Ge₁₁Si₅ [P3m1]
functional: DFT (r2SCAN)
atomic volume: 21.9 Å3/atom

Hf₂InGa [Amm2]
functional: DFT-PBEsol
atomic volume: 19.7 Å3/atom

SrCr₂C₂ [I4/mmm], +1% biaxial strain in the (001) plane
functional: DFT (r2SCAN)
remark: without LO-TO splitting
highest phonon wavenumber at q = 0 (without LO–TO splitting): 565 cm-1

ZrTiNb₄Mo₆ [C2/m]
functional: optPBE-vdW
atomic volume: 17.0 Å3/atom

HfIn₂ [P4/mmm]
functional: hybrid DFT (HSE06)
D(E) averaged from about 0.4 eV below to about 0.4 eV above EF: 0.541 states/eV per atom

Sr₅MgO₆ [C2/m]
functional: RS-DDH
calculated band-gap energy: 5.90 eV

ZnIn₂S₂Se₂ [P1]
functional: DFT-PBEsol
me*: 0.14 m_e

Cd₂MgSeTe₂ [C2]
functional: PET-OMAD-S (machine-learned potential)
formation energy per atom: -0.51 eV per atom

Cu3NbS2Te2 [Cmm2]
functional: DFT (LDA)
remark: doubtful: it includes the strain energy of another functional's geometry
formation energy per atom: -0.43 eV per atom

TiAu₄Ag [C2/m], on the lattice of HfAu4Ag
functional: DFT-PBEsol
D(E) averaged from about 0.2 eV below to about 0.2 eV above EF: 0.667 states/eV per atom
intraband plasma frequency ωp (isotropic average): 4.459 eV
mean ρ0 × λ over crystal directions: 12.08 10⁻¹⁶ Ω m²

La₃InS [Pm-3m]
functional: DFT-PBEsol
lowest zone-center optical phonon frequency (negative if imaginary): 40.72 cm-1

Zr2Cu2GeSiP2 [P-4m2]
functional: DFT (r2SCAN)
mass per unit volume: 6.346 g/cm^3
avg. NN distance rNN: 2.523 angstrom
length of lattice vector a: 3.606 angstrom
c-axis lattice parameter: 9.504 angstrom
⟨d⟩ from the P site to its 8 NNs: 2.566 angstrom

NaSr₂LaS₄ [P2/m]
functional: MS0
formation energy per atom: -2.18 eV per atom

LaAg₅F₈ [I-4m2]
functional: DFT-PBEsol
remark: doubtful
static εr: 12.7

ScYO₄ [Cm]
functional: hybrid DFT (HSE06)
calculated min. direct gap: 5.619 eV

KRbBi₂S₄ [C2]
functional: PET-OMAD-S (machine-learned potential)
atomic volume: 30.4 Å3/atom

Sc₂Pt₂BiSb [P-4m2]
functional: DFT-PBEsol
isotropic aggregate VS: 2.248 km s⁻¹
θD^el: 268.5 K

TiZr₅C₃ [R3]
functional: SevenNet-0 (machine-learned potential)
lowest zone-center optical phonon frequency (negative if imaginary): 150.6 cm-1

TiSi3O8 [Pmmm]
functional: MS-B86bl
atomic volume: 8.7 Å3/atom

MgCN₂ (magnesium carbodiimide) [R-3m], +3% uniaxial strain along [0001]
functional: hybrid DFT (HSE06)
calculated min. direct gap: 5.893 eV

Cd₂Sn₃O₈ [C2/m], at 3 GPa
functional: DFT (r2SCAN)
length of lattice vector a: 10.87 angstrom
lattice constant b: 6.282 angstrom
c-axis lattice parameter: 5.331 angstrom
mass per unit volume: 6.841 g/cm^3
avg. NN distance rNN: 2.074 angstrom
minimum distance from Cd to its nearest neighbors: 2.198 angstrom

BaNiO3 [P63mc], +2% biaxial strain in the (0001) plane
functional: PET-OMat-S (machine-learned potential)
atomic volume: 14.1 Å3/atom
observed: unstrained BaNiO3 (P63mc): volume = 13.20 Å³/atom (diffraction)

Ta₃Ga [Pm-3n]
functional: MS-B86bl
atomic volume: 17.0 Å3/atom

MgAgAl₄ [C2/m], +2.4% biaxial strain in the (001) plane
functional: SCAN
calculated band-gap energy: 0.00 eV

Cd₄SSe₂Te [Pmm2]
functional: DFT-PBEsol
me*: 0.05 m_e

Ba₂CN₂Br₂ [C2/m], -1.5% biaxial strain in the (001) plane, other dimensions held
functional: r2SCAN+D4
remark: without LO-TO splitting
highest phonon wavenumber at q = 0 (without LO–TO splitting): 2019 cm-1

Ta₂WMo [P4/mmm]
functional: PBEsol+SOC
D(E) averaged from about 0.2 eV below to about 0.2 eV above EF: 0.677 states/eV per atom
average electron speed at the Fermi level: 6.534 10⁵ m/s

CdPbGeO₄ [Pmc2₁], -0.8% biaxial strain in the (100) plane
functional: DFT-PBEsol
lowest zone-center optical phonon frequency (negative if imaginary): 55.53 cm-1

CaHN [I4mm]
functional: DFT (r2SCAN)
static εr: 14.0

Sr₃Ca₃Pt₃Ag₂Au [C2], +2.4% biaxial strain in the (100) plane
functional: DFT (r2SCAN)
length of lattice vector a: 9.848 angstrom
lattice constant b: 11.46 angstrom
c-axis lattice parameter: 6.286 angstrom
mass per unit volume: 7.050 g/cm^3
avg. NN distance rNN: 2.959 angstrom
minimum distance from Ag to its nearest neighbors: 2.802 angstrom

BaLaPd₂Sb₂ [P-3m1]
functional: rSCAN
D(E) averaged from about 0.2 eV below to about 0.2 eV above EF: 0.300 states/eV per atom

BeCuInSe₃ [Cm]
functional: DFT (r2SCAN)
calculated band-gap energy: 0.68 eV